First-principles data

Y2AuZnSi2 [P-6m2]; vdW-DF-C09; average volume per atom: 19.7 Å³ per atom
LiIrTe2 [P-3m1]; DFT (LDA); lowest zone-centre optic mode frequency (negative when imaginary): 150.3 cm⁻¹
RbKZn2As2 [P-3m1]; M06-SX; theoretical direct gap Eg,dir: 1.004 eV
ZnHg2Te3 [I212121]; DFT (r2SCAN); average DOS within approximately ±0.4 eV of the Fermi level: 0.059 states/eV per atom
NbAl4 [R-3m]; hybrid DFT (HSE06); average DOS within approximately ±0.2 eV of the Fermi level: 0.394 states/eV per atom
rock-salt MgSe [Fm-3m], -1% uniaxial strain along [111]; PBEsol+D3; average volume per atom: 19.7 Å³ per atom
Sr2Fe2OS2Cl2 [I4/mmm], uniaxially strained by -2% along [001]; DFT-PBEsol; average volume per atom: 18.3 Å³ per atom
BaCu2GeSe4 [I222], +1.5% biaxial strain in the (001) plane; DFT (r2SCAN); a: 6.626 Å; lattice constant b: 7.781 Å; length of lattice vector c: 8.261 Å; crystal density: 5.092 g/cc; nearest-neighbor distance averaged over all atoms: 2.455 Å; minimum distance from Ge to its nearest neighbors: 2.388 Å; vs experimental value: unstrained BaCu2GeSe4 (trigonal, P31): density = 5.462 g/cm³ (single crystal, from X-ray cell)
CaBiSbTiO6 [R3]; DFT-PBEsol (remark: doubtful: two programs disagree under PBEsol); static dielectric constant ε0: 44.2
BaAl2Te4 [I422]; DFT (LDA); formation enthalpy: -0.87 eV/atom
infinite-layer CaCuO2, uniaxially strained by -1.5% along [110]; DFT (r2SCAN); average volume per atom: 11.5 Å³ per atom
Ti4Ta3VMn2 [Amm2]; DFT-PBEsol; average DOS within approximately ±0.4 eV of the Fermi level: 1.405 states/eV per atom; highest Γ-point phonon frequency of the simulation cell: 302.9 cm⁻¹
Ti2Hf3WC3 [P3m1]; PET-OMAD-S (machine-learned potential); average volume per atom: 14.3 Å³ per atom
IrGe2 [P6/mmm]; hybrid DFT (HSE06); formation enthalpy: 0.61 eV/atom
c-Zr3N4 [I-43d], +2% biaxial strain in the (001) plane; DFT (r2SCAN); average volume per atom: 11.4 Å³ per atom; vs experimental value: unstrained Zr3N4 (I-43d): volume = 10.94 Å³/atom (diffraction)
Ti6Sn2O [Fm-3m]; SG4; average DOS within approximately ±0.2 eV of the Fermi level: 1.241 states/eV per atom
NbTiGe [I4/mmm]; DFT (r2SCAN); crystal density: 7.218 g/cc; nearest-neighbor distance averaged over all atoms: 2.652 Å; a: 3.668 Å; length of lattice vector c: 14.60 Å; average of the 5 shortest interatomic distances from the Nb site: 2.688 Å
Ga4P3As [P3m1], +1% (11-20) biaxial strain; PBEsol+D3(BJ); ΔE vs. the undeformed cell: 2.318 meV/atom; average in-plane stress (tensile positive): 1.788 GPa
MoNb6Pd [I4/mmm]; r2SCAN+rVV10; average volume per atom: 17.2 Å³ per atom
BeZn3S2Se2 [Cmm2], +1% (001) biaxial strain; DFT (r2SCAN); a: 7.692 Å; lattice constant b: 7.736 Å; length of lattice vector c: 5.338 Å; crystal density: 4.467 g/cc; nearest-neighbor distance averaged over all atoms: 2.262 Å; minimum distance from Be to its nearest neighbors: 2.164 Å
Zr2Ga [I4/mcm]; DFT (r2SCAN); average volume per atom: 20.4 Å³ per atom; vs experimental value: volume = 20.39 Å³/atom (diffraction)
LaYInZn [F-43m]; DFT (r2SCAN); lowest zone-centre optic mode frequency (negative when imaginary): 94.80 cm⁻¹
RbPbBr3 [Pnma]; HISS; theoretical E_gap: 3.93 eV
TaRu4CN4 [P3m1], using the TaMo4CN4 cell parameters; hybrid DFT (HSE06); theoretical E_gap: 0.00 eV
Hf2Sn [I4/mcm]; OFR2; formation enthalpy: -0.32 eV/atom
β-ZrSi [Cmcm], +3% biaxial strain in the (010) plane; DFT-PBEsol (remark: doubtful); avg. Fermi velocity vF: 3.987 10⁵ m/s
Mo2RhCu [Pmmm]; PBEsol+DMFT; theoretical E_gap: 0.00 eV
IrSF [P3m1]; r2SCAN+rVV10; lowest zone-centre optic mode frequency (negative when imaginary): 249.4 cm⁻¹
MgY2GeO6 [R-3]; HLE16; electron band mass: 0.93 m0
Fr3Cs3H2Cl4 [C2/m]; DFT (r2SCAN); formation enthalpy: -1.54 eV/atom
KIrS2 [P-3m1]; hybrid DFT (HSE06); lowest zone-centre optic mode frequency (negative when imaginary): 98.73 cm⁻¹
Li4SrBi2 [R-3m]; DFT-PBEsol (remark: doubtful); static dielectric constant ε0: 19.2